Simulation summary

crystal  space group  system  measured  method  remark  result
Na2AuAs  Cmcm  -  -  r2SCAN+rVV10  -  mass per unit volume 6.01 g/cm³; energy relative to the most stable decomposition products -80 meV per atom; crystal binding energy relative to isolated atoms 2.84 eV/atom
antimonyl iodide  Pnma  -  -  HSE06  -  computed smallest valence-to-conduction band separation at the same k-point 1.92 eV
Sc4AgC2I  P-6m2  -  -  PBEsol  -  ΔEf -0.61 eV/atom
Ba3MoO6  Fm-3m  gap: HSE06, wavelength: 589, thickness: 500  -  an independent-particle absorption spectrum (r2SCAN, shifted to HSE06's gap)  -  computed optical absorption edge minus bandgap 0.28 eV; refractive index n (λ = 589 nm) 2.19; 589 nm birefringence 0.000
Hg3GaOF7  P3m1  -  -  r2SCAN with spin-orbit coupling  -  VB-edge spin splitting Δv from r2SCAN 24 meV; Rashba spin-orbit coupling strength at the top of the valence band in r2SCAN 0.15 eV Å; spin splitting at the bottom of the conduction band with the r2SCAN meta-GGA 1 meV; αR (CBM, r2SCAN) 0.08 eV Å; r²SCAN single-axis weight of the spin polarisation at the bottom of the conduction band 50 %
CaMg2Ga2N4  Cm  -  -  r2SCAN  -  maximum piezoelectric coupling k² of a plate's thickness-extension mode 3.1 %; maximum longitudinal piezoelectric strain coefficient d 9.1 pC/N; piezoelectric coefficient e33 along the direction of its maximum 0.94 C m⁻²; max. g33 over all orientations 59.4 mV m/N; dh 2.5 pC/N; maximum shear piezoelectric coefficient over all crystal orientations 21.6 pC/N
Lu3ScS2Cl4  P3m1  -  -  r2SCAN+rVV10  -  ΔEf -2.24 eV/atom
Li2TmTl5  P4/mmm  compare: mixture  -  PBEsol  4f levels left out  volume calculated with the PBEsol functional 22.73 Å3/atom; energy of formation ΔEf (GGA-PBEsol) -0.234 eV/atom
BaNbVO6  Pc  -  -  DD-r2SCANH with spin-orbit coupling  -  computed bandgap 4.58 eV
BaCa2Au5  Cmmm  -  -  r2SCAN  -  net magnetization 0.00 μB/atom
Mg2Al3Ge4  P-3m1  -  -  r2SCAN  -  V/N 19.1 Å3/atom
ScZrCN  R3m  -  -  r2SCAN  -  V/N 12.4 Å3/atom
IrTeI  C2/m  temperature: 300  -  r2SCAN+rVV10  -  κ_lat along the highest-conductivity axis (T = 300 K, r2SCAN+rVV10) 16.6 W/(m K); r2SCAN+rVV10 anisotropy ratio (max/min) of the lattice thermal conductivity at 300 K 13.1; isotopically pure average lattice thermal conductivity at 300 K (r2SCAN, BTE) 10.31 W/(m K); mean relative phonon linewidth at 300 K (dispersion-corrected r2SCAN) 0.5 %; r2SCAN BTE 4ph share of heat-carrying phonon scattering at T = 300 K 5 %; phonon mean free path at 50% cumulative lattice thermal conductivity at 300 K (BTE, r2SCAN) 57.6 nm
Ba3Nb6Si4O26  P-62m  -  -  r2SCAN  -  ΔEf -3.10 eV/atom
VB4  Immm  -  -  r2SCAN  -  ΔEf -0.32 eV/atom
Pt2BiTe  R-3m  -  -  r2SCAN+rVV10  -  net magnetization 0.00 μB/atom
hexagonal perovskite Ba5Nb4O15  -  -  -  r2SCAN  -  ΔEf -3.21 eV/atom
Cs2KBiCl6  R-3  -  -  r2SCAN+rVV10  -  V/N 34.6 Å3/atom
LuCuSeS  P3m1  -  -  r2SCAN  -  ΔEf -1.44 eV/atom
Be4S3O13  F-43c  -  -  a learned potential, on a structure that the potential relaxed and DFT didn't  -  V_MLIP (MLIP-relaxed geometry, not DFT-relaxed) 14.51 Å3/atom; MLIP formation energy (MLIP-relaxed structure, no DFT relaxation) -2.174 eV/atom; energy relative to competing phases from a machine-learning potential, on a geometry optimized with the potential but not with DFT 43 meV per atom
BaSn  Cmcm  -  -  r2SCAN  -  smallest principal value of the phonon-limited resistivity tensor at 300 K 38.81 μΩ cm; ratio of the largest to the smallest principal resistivity 7.85; phonon-limited resistivity at 77 K from the Ziman formula (r2SCAN) 14.46 μΩ cm; r2SCAN phonon-limited TCR at 300 K 0.34 % per K; τ_Drude (300 K, r2SCAN) 26.8 fs; ħω_p (r²SCAN) 1.64 eV
isokite (CaMg(PO4)F)  -  -  -  r2SCAN  -  static dielectric constant 13.3
clinopyroxene CaZnGe2O6  C2/c  -  -  a calculation of effective masses (r2SCAN on HSE06's structure, without spin-orbit coupling)  -  energy separation between the VBM and the opposite-spin valence band edge 0.00 eV
aluminum antimonide  F-43m  -  formation enthalpy = -50.4 kJ/mol  r2SCAN+rVV10  -  ΔEf -0.24 eV/atom